Simulation summary

According to PBE+D3(BJ), InGa₃S₄ (space group P3m1, #156) has a computed band gap of 1.2 eV.
According to DFT (LDA), BiSbS₃ (space group Immm, #71) (remark: doubtful: it relaxed to a cell whose proportions differ from the given one's by over 8%) has a computed band gap of 0.0 eV.
According to LAK, In₄SbAs₃ (space group P4̄3m, #215) (+3% biaxial strain in the (001) plane) has a computed band gap of 0.0 eV.
At the GW (G0W0 from PBEsol) level, SnOS (space group P4̄m2, #115) shows a computed band gap of 1.4 eV.
According to PW91, ZnTe (space group P63/mmc) (on the lattice of MnTe) has a computed band gap of 0.0 eV. When unstrained ZnTe (F-43m) is measured, the band gap is 2.2 eV (approximate).
At the r²SCAN+rVV10 level, PbZn₂Ge₂ (space group I4/mmm, #139) shows a computed band gap of 0.0 eV.
According to DFT (PBEsol), Ga₃AlB₂N₆ (space group Cm, #8) (at 10 GPa) has a computed band gap of 2.9 eV.
At the hybrid DFT (HSE06) level, MoSSe (space group P6̄m2, #187) shows a computed band gap of 1.1 eV. Measurements on MoSSe (Janus 1H monolayer, P3m1) find an optical gap of 1.75 eV (monolayer, 77 K, photoluminescence).
According to HSE06@PBE, MgGeO2 (space group P4/nmm) has a computed band gap of 2.1 eV.
According to PBEsol+U+D3(BJ), MgSnO2 (space group P4mm) (at 2 GPa) has a computed band gap of 0.9 eV.
According to B3LYP, Hf₂SSe₃ (space group P3m1, #156) (-1.5% biaxial strain in the (0001) plane, other dimensions held) has a computed band gap of 1.2 eV. As measured, unstrained Hf2SSe3 (alloy, P-3m1) has a band gap of 1.35 eV (300 K, optical absorption edge).
According to HSE06@PBE, CaZn3O4 (space group Fmm2) (I-4 order) has a computed band gap of 3.2 eV.